Computed values

At the GFN1-xTB (tight binding) level, CoNiSi2 (Pmn21) shows an atomic volume of 12.8 Å^3/atom. According to PBE, wurtzite indium(III) phosphide has an atomic volume of 26.4 Å^3/atom. Experiment gives InP (F-43m) a volume of 25.27 Å³/atom (diffraction). According to LDA, ScGe2SbS5 (P3m1) has an atomic volume of 20.0 Å^3/atom. At the SevenNet-l3i5 (machine-learned potential) level, HfCaO2S (P4/mmm) shows an atomic volume of 17.2 Å^3/atom. According to PBEsol, ordered Cd0.5Zn0.5Se (P3m1) has an atomic volume of 25.1 Å^3/atom. According to PW91, SnBaCO (P3m1) has an atomic volume of 21.1 Å^3/atom. At the MACE-MPA-0 (machine-learned potential) level, TaCrCN (Pmm2) (at 4 GPa) shows an atomic volume of 9.6 Å^3/atom. At the PBE level, InCrO3 (R3c) (+1% biaxial strain in the (11-20) plane) shows an atomic volume of 11.4 Å^3/atom. According to rev-vdW-DF2, GeBi2Sb2Se7 (P-3m1) has an atomic volume of 27.1 Å^3/atom. At the LDA level, wurtzite copper iodide shows an atomic volume of 25.3 Å^3/atom. Experiment gives it a volume of 28.51 Å³/atom (diffraction). At the PBE level, Zn2HgBeTe4 (C2) shows an atomic volume of 30.1 Å^3/atom. According to r2SCAN, ruthenium metal (Fm-3m) has an atomic volume of 13.6 Å^3/atom. Experimentally, Ru (P63/mmc) has a volume of 13.55 Å³/atom (diffraction).